First-principles data

MoAuZn (P4mm, tetragonal) was studied in r2SCAN+SOC, where its cell volume per atom equals 15.4 Å³/atom.
Mg2Al2S3Te2 (P-3m1, trigonal) (pressure: 1.5 GPa) was studied in r2SCAN+D3(BJ), where its cell volume per atom equals 23.0 Å³/atom.
InGaPAs (R3m, rhombohedral) was studied in MS-B86bl, where its cell volume per atom equals 24.8 Å³/atom.
BaNa2Mg (Fm-3m, cubic) was studied in LDA+SOC, where its cell volume per atom equals 34.1 Å³/atom.
CaCu3B (P-6m2, hexagonal) was studied in DFT-r2SCAN, where its cell volume per atom equals 14.2 Å³/atom.
bismuthinite (Bi2S3) (Pnma, orthorhombic) (uniaxial strain ∥ [001]: -1.6%) was studied in r2SCAN+D3(BJ), where its cell volume per atom equals 24.9 Å³/atom. As measured, unstrained Bi2S3 (Pnma) has a volume of 25.11 Å³/atom (diffraction).
Within DFT-HSE06, HfZrIn (P4/nmm) is found to have a cell volume per atom of 23.2 Å³/atom.
Within DFT-PBEsol, B2 PdCu is found to have a cell volume per atom of 13.0 Å³/atom. Measurements on PdCu (Pm-3m) find a volume of 13.34 Å³/atom (diffraction).
Within DFT-PBEsol, Lu2ScF9 (R-3) is found to have a cell volume per atom of 13.1 Å³/atom.
Within PET-OMat-S (machine-learned potential), Rh2Cu3 (I4/mmm) (at 4 GPa) is found to have a cell volume per atom of 12.6 Å³/atom.
Within vdW-DF-cx, TaPd2 (Immm) (-0.75% biaxial strain in the (100) plane) is found to have a cell volume per atom of 15.2 Å³/atom. Experimentally, unstrained TaPd2 (Immm) has a volume of 15.36 Å³/atom (diffraction).
NaIn3P2Se2 (P-4m2, tetragonal) was studied in r2SCAN+D3(BJ), where its cell volume per atom equals 27.6 Å³/atom.
IrPd3Zn4 (P4/mmm, tetragonal) was studied in MACE-MPA-0 (machine-learned potential), where its cell volume per atom equals 14.3 Å³/atom.
Cs2NaAsBr5Cl (I4mm) was studied in r2SCAN-L, where its cell volume per atom equals 33.0 Å³/atom.
Within DFT-HSE06, CaNi2P4 (I4/mmm, tetragonal) is found to have a cell volume per atom of 16.3 Å³/atom.
FeCo2In4 (I4/mmm) was studied in SevenNet-l3i5 (machine-learned potential), where its cell volume per atom equals 17.7 Å³/atom.